ZrTi₇Au₂Ag₂ in #107, +0.75% (001) biaxial strain by PBEsol → cell volume per atom 17.1 Å³ per atom
Sc₂InS in #166, uniaxial strain ∥ [1-100]: +1.5% by r2SCAN+D3(BJ)-ATM → cell volume per atom 20.7 Å³ per atom
VCu₂Ge in #139, uniaxial strain ∥ [110]: +2% by r2SCAN → cell volume per atom 13.0 Å³ per atom
Cs2FeBrF6 in I4/mmm, -1.2% uniaxial strain along [110] by LDA+U → cell volume per atom 18.1 Å³ per atom
Pd₂Se₃ in #166 by vdW-DF-cx → cell volume per atom 19.1 Å³ per atom
CoNi₃Ge₂ in #99, +0.8% (001) biaxial strain by PBEsol → cell volume per atom 11.9 Å³ per atom
Zr₂IrAu in #26 by r2SCAN → cell volume per atom 19.4 Å³ per atom
HfZrMo₂O₁₀ in #2 by MACE-MPA-0 (machine-learned potential) → cell volume per atom 17.4 Å³ per atom
TiAgGe₂ in #129 by BEEF-vdW → cell volume per atom 17.1 Å³ per atom
MnAu₃ in #139 by MACE-MPA-0 (machine-learned potential) (remark: not the ground state) → cell volume per atom 17.4 Å³ per atom
LaMnSbO₆ in #149, -2% (0001) biaxial strain by PBEsol → cell volume per atom 12.8 Å³ per atom
Co₇Au in #225 by r2SCAN → cell volume per atom 11.8 Å³ per atom
Kr in #194, P = 8 GPa by LDA → cell volume per atom 26.4 Å³ per atom
Ru3CoNiAl5 in P4mm by PET-OMat-S (machine-learned potential) → cell volume per atom 12.9 Å³ per atom
Sc6CuGa2 in P-62m by PBEsol → cell volume per atom 20.0 Å³ per atom
In₃AlP₂Bi₂ in #1 by SevenNet-0 (machine-learned potential) → cell volume per atom 30.9 Å³ per atom
IrPt₆Ag₃ in #156 by r2SCAN → cell volume per atom 15.7 Å³ per atom
Hg₂ZnTe₃ in #71 by r2SCAN → cell volume per atom 26.8 Å³ per atom
Si3CS8 in C2 by r2SCAN → cell volume per atom 24.5 Å³ per atom
B11 TiAu, uniaxial strain ∥ [001]: +0.8% by r2SCAN-L → cell volume per atom 17.1 Å³ per atom; vs measured: unstrained TiAu (Pm-3m): volume 17.23 Å³/atom (diffraction)
SiSn in #164, uniaxial strain ∥ [11-20]: +1% by CHGNet 0.3.0 (machine-learned potential) → cell volume per atom 27.7 Å³ per atom
FeNbF6 in Fm-3m, at 6 GPa by PBEsol → cell volume per atom 15.1 Å³ per atom; vs measured: FeNbF6 (R-3) at ambient pressure: volume 14.92 Å³/atom (diffraction)
Cd₃SnS₃Te in #38 by PET-OMAD-S (machine-learned potential) → cell volume per atom 22.7 Å³ per atom
MgSnH₆ in #148 by SevenNet-0 (machine-learned potential) → cell volume per atom 11.9 Å³ per atom
Zr₂W₃TiC₆ in #99, +2% (100) biaxial strain by r2SCAN → cell volume per atom 11.5 Å³ per atom
TaNiB in Cmcm by BEEF-vdW → cell volume per atom 11.2 Å³ per atom
Sr₃V₂O₈ in #5, +0.8% (001) biaxial strain by PBEsol → cell volume per atom 14.0 Å³ per atom; vs measured: unstrained Sr3V2O8 (R-3m): volume 14.10 Å³/atom (diffraction)
monoclinic benzene (C₆H₆), P = 4 GPa by r2SCAN+D3(BJ) → cell volume per atom 7.5 Å³ per atom; vs measured: C6H6 (P21/c) at ambient pressure: volume 9.30 Å³/atom (298 K, diffraction)
BaTiH₄ in #166 by PBEsol → cell volume per atom 11.2 Å³ per atom
Nb3VTe8 in P-6m2 by LDA (remark: doubtful) → cell volume per atom 24.4 Å³ per atom
InBrF in #12 by rev-vdW-DF2 → cell volume per atom 25.6 Å³ per atom
SrCaIr₃Rh in #166 by r2SCAN → cell volume per atom 18.5 Å³ per atom